Simulation summary

When Na2O (Fm-3m) is measured, a = 5.55 Å (fluorite, X-ray diffraction). antifluorite Na2O was studied in HSE, where its lattice constant a equals 5.508 Å.
AgTaO3 [R3c] (r2SCAN-optimized structure) was studied in B3LYP, where its calculated band gap equals 3.79 eV.
Cs2AgF4 [Cmce] was studied in HSEsol, where its calculated least direct gap equals 3.16 eV.
Measurements on BP (F-43m) find an electronic permittivity of 7.8 (300 K). zinc-blende BP [F-43m] (r2SCAN+rVV10 optimized structure) was studied in r²SCAN, where its electronic permittivity equals 8.74.
Within r2SCAN+D4, LaAu [Pnma] is found to have a formation energy of -0.88 eV per atom.
Experimentally, Au (Fm-3m) has a longitudinal speed of sound of 3240 m/s, or 3.24 km/s (293 K, hard-drawn), a transverse speed of sound of 1.2 km/s (approximate) and a Debye temperature of 165 K (low-temperature value). Within GGA-PBE, Au is found to have a longitudinal speed of sound of 3.01 km/s, a transverse speed of sound of 1.01 km/s and a Debye temperature of 130 K.
Within HSE06+D3, B19 TiPt [Pmma] (remark: in its own antiferromagnetic order) is found to have a net magnetic moment of 0.00 μB per atom.
In experiments on PtSb2 (Pa-3), a = 6.428 Å. Within revPBE, pyrite-type PtSb2 is found to have a lattice constant a of 6.584 Å.
Within optB86b-vdW, CuHg(SeO3)2 [P21/c] is found to have a lattice constant a of 7.634 Å, a lattice constant b of 10.448 Å, a lattice constant c of 7.395 Å and a cell angle β of 94.20 degrees.
As measured, TlAgSe2 (phase not stated) has a band gap of 0.7 eV. Within HSE, TlAgSe2 [P-31m] (r2SCAN+rVV10 optimized structure) is found to have a calculated band gap of 0.00 eV.
Experimentally, Rh2S3 (Pbcn) has a formation enthalpy of -0.504 eV/atom (orthorhombic, 298 K). Within r2SCAN+rVV10, bowieite (Rh2S3) is found to have a formation energy of -0.65 eV per atom.
When Ag5IO6 (R-3c) is measured, the volume is 13.63 Å³/atom (diffraction). Ag5IO6 [R-3c] was studied in HSE06+D3, where its volume equals 13.3 Å³ per atom.
B2 ScAl was studied in PBE0, where its formation energy equals -0.49 eV per atom.
Experimentally, CsBr (Pm-3m) has a = 4.286 Å (CsCl type, 298 K). Within BLYP, CsCl-type CsBr [Pm-3m] is found to have a lattice constant a of 4.518 Å.
As measured, RbPb2Br5 (I4/mcm) has a = 8.43, c = 14.5 Å (K3_4). RbPb2Br5 [I4/mcm] was studied in vdW-DF3-opt2, where its lattice constant a equals 8.420 Å and its lattice constant c equals 14.253 Å.
Within vdW-DF-cx, Sc2Al [P63/mmc] is found to have a spin moment of Sc of 0.00 μB.